Al<sub>2</sub>Cr<sub>2</sub>C<sub>3</sub> (C2/m)
functional: r²SCAN
volume: 10.4 Å³/atom

Au<sub>5</sub>Zn<sub>4</sub>Al (P4/mmm)
functional: r²SCAN
volume: 15.7 Å³/atom

TiWPt<sub>2</sub>Al<sub>4</sub> (Pmm2), -1% biaxial strain in the (001) plane
functional: PET-MAD-S 1.6 (machine-learned potential)
volume: 15.0 Å³/atom

Na<sub>4</sub>HgP<sub>2</sub> (R-3m)
functional: r²SCAN
volume: 26.0 Å³/atom
measured: volume 26.32 Å³/atom (diffraction)

MgTaPtAu (P4mm)
functional: GGA-PBEsol
volume: 16.4 Å³/atom

WRu4Co3 (Cmm2), at 1.5 GPa
functional: GGA-PBEsol
volume: 12.4 Å³/atom

Co<sub>4</sub>FeVS<sub>8</sub> (R3m)
functional: GGA-PBEsol
volume: 14.1 Å³/atom

Sr<sub>2</sub>RuFeO<sub>6</sub> (C2/m)
functional: HSE06
volume: 12.0 Å³/atom

Pd<sub>3</sub>Sn (Fm-3m)
functional: LDA
volume: 15.4 Å³/atom
measured: Pd3Sn (Pm-3m): volume 15.61 Å³/atom (diffraction)

CaFeSn (P4/nmm)
functional: PET-OMat-S (machine-learned potential)
volume: 23.4 Å³/atom

Nb2GaC MAX phase (P63/mmc)
functional: GGA-PBEsol
volume: 14.2 Å³/atom

Pb<sub>2</sub>ZnHgTe<sub>4</sub> (P2/m), at 6 GPa
functional: PET-OMAD-S (machine-learned potential)
volume: 26.1 Å³/atom

Ti<sub>3</sub>Sn (Pm-3m), -2.4% biaxial strain in the (110) plane
functional: PET-OMat-S (machine-learned potential)
volume: 17.5 Å³/atom

PtPdHgIn (Pmmm), at 16 GPa
functional: GGA-PBEsol
volume: 15.8 Å³/atom

CO (Pnma)
functional: rev-vdW-DF2
volume: 20.9 Å³/atom

AlAsO<sub>4</sub> (C2)
functional: MACE-MPA-0 (machine-learned potential)
volume: 16.8 Å³/atom
measured: AlAsO4 (P3121): volume 13.66 Å³/atom (diffraction)